Simulation summary

| formula | space group | system | experiment | method | remark | result |
|---|---|---|---|---|---|---|
| Rb6AlSb3 | P21/m | - | - | r²SCAN | - | formation energy -0.6 eV per atom |
| Sc3Ir4Zn | Im-3m | double counting: fixed, bands: pbesol, kelvin: 600 | - | PBEsol+DMFT at 600 K with a fixed double counting, paramagnetic | - | Eg (DMFT, paramagnetic) 0.0 eV; DMFT mass renormalization 1.04; linear specific-heat coefficient γ (DMFT, per f.u.) 5.8 mJ/(mol K²); DMFT long-time local moment along one axis in the paramagnetic state, maximum over sites 0.00 Bohr magnetons; max. local √⟨m_z²⟩ (DMFT) 1.24 Bohr magnetons |
| Y2Hf2O7 (yttrium hafnate) | Ama2 | no spin | - | r²SCAN | - | formation energy -3.8 eV per atom |
| Sc-Ag-Al compound Sc3Ag4Al4 | Immm | (001) facet | - | r²SCAN | - | specific surface energy 1.4 J/m² |
| HgCu2SiTeS3 | Cm | - | - | r²SCAN | - | electronic contribution to the dielectric constant from r2SCAN 9.55 |
| Ta2MnFe3 | P63/mmc | (11-22) surface | - | r²SCAN | - | specific surface energy 2.8 J/m² |
| BaAlO(BO3) | P-6 | - | - | the RPA on formation and cohesion (on r2SCAN's orbitals) | - | ΔEf^RPA -3.08 eV per atom; RPA atomization energy per atom 6.00 eV per atom |
| titanium phosphide (Ti5P3) | P63/mcm | (11-22) facet | - | r²SCAN | - | specific surface energy 1.7 J/m² |
| ScNiSi | Pnma | - | - | r²SCAN | - | net magnetization 0.0 Bohr magnetons per atom |
| Co-Pd compound CoPd8 | I4/mmm | j: 0.0, double counting: fixed, bands: pbesol, kelvin: 600 | - | PBEsol+DMFT at 600 K with J = 0 eV and a fixed double counting, paramagnetic | - | Eg (DMFT, paramagnetic) 0.0 eV; DMFT mass renormalization 1.58; linear specific-heat coefficient γ (DMFT, per f.u.) 104.8 mJ/(mol K²); DMFT long-time local moment along one axis in the paramagnetic state, maximum over sites 0.76 Bohr magnetons; max. local √⟨m_z²⟩ (DMFT) 1.35 Bohr magnetons |
| orthorhombic SiS2 | Ibam | - | - | r²SCAN | - | G 6 GPa; elastic modulus 16 GPa |
| rubidium magnesium hydride (Rb3Mg2H7) | I4/mmm | - | - | the RPA on a reaction (on r2SCAN's orbitals, with some energies from r2SCAN) | from its rivals | average H2 desorption energy for complete release (RPA) 1.20 eV per molecule |
| wolframite-type magnesium tungsten oxide | - | - | density 6.89 g/cm³ | r2SCAN+rVV10 | - | theoretical density 6.96 g/cm³; energy above the convex hull of competing phases -110 meV/atom; E_coh 6.30 eV per atom |
| SrYScTe4 | P2/m | - | - | AFQMC on the volume (against r2SCAN) | - | relative AFQMC correction to the equilibrium volume -2.3 % |
| Mg3SrGeN4 | Cm | - | - | HSE06 | - | computed minimum direct band gap 2.45 eV; bandgap calculated with spin–orbit coupling (SOC) 2.42 eV |
| Ba4P2O | I4/mmm | - | - | r²SCAN | - | G 23 GPa; elastic modulus 59 GPa |
| ScAsTe | Pnma | - | - | r²SCAN | - | cell volume per atom 22 Å³ per atom |
| marcasite-type ruthenium diphosphide | Pnnm | - | volume 14.42 Å³/atom (diffraction) | r²SCAN | - | cell volume per atom 15 Å³ per atom |
| Au-Bi compound Au2Bi3 | P63/mmc | - | - | r²SCAN | - | formation energy 0.0 eV per atom |
| Mg2MnTa2O8 | C2/c | - | - | r2SCAN+U | - | G 66 GPa; elastic modulus 172 GPa |
| titanium gallium nitride (Ti3GaN) | Cmcm | - | - | PBEsol+DMFT at 600 K with a fixed double counting, paramagnetic | - | Eg (DMFT, paramagnetic) 0.0 eV; DMFT mass renormalization 1.19; linear specific-heat coefficient γ (DMFT, per f.u.) 8.6 mJ/(mol K²); max. local √⟨m_z²⟩ (DMFT) 1.58 Bohr magnetons; DMFT long-time local moment along one axis in the paramagnetic state, maximum over sites 0.12 Bohr magnetons |
| C15 Al2Ca(110) surface | - | - | - | r²SCAN | - | specific surface energy 1.1 J/m² |
| Mn3Sb5O9I3 | P-1 | - | - | r2SCAN+U+rVV10 | - | theoretical density 5.34 g/cm³; energy above the convex hull of competing phases -15 meV/atom |
| Sc-Ni-Ru compound Sc6Ni2Ru | I4/mcm | - | - | r²SCAN | - | formation energy -0.4 eV per atom |
| yttrium cobalt telluride (Y12Co6Te) | Im-3 | (110) facet | - | r²SCAN | - | WF 3.3 eV |
| lead niobium sulfide (PbNb6S8) | P-3 | - | - | r²SCAN | - | cell volume per atom 18 Å³ per atom |
| ZrFeSbO6 | P42nm | - | - | r2SCAN+U | - | theoretical density 5.74 g/cm³; energy above the convex hull of competing phases 38 meV/atom |
| cementite (iron carbide) | Pnma | (201) facet | - | r²SCAN | - | WF 4.4 eV |
| C3O6N8 | P21212 | - | - | evGW0 | - | computed band gap Eg 6.4 eV |
| ZnCdSeS | R3m | - | - | r2SCAN+rVV10 | - | cell volume per atom 24 Å³ per atom |
| Al3AgAs2Se2 | Fmm2 | - | - | r²SCAN | - | bulk modulus B 67 GPa |
| Ba2TiO4 (barium orthotitanate) | I4/mmm | - | - | r²SCAN | - | G 58 GPa; elastic modulus 148 GPa |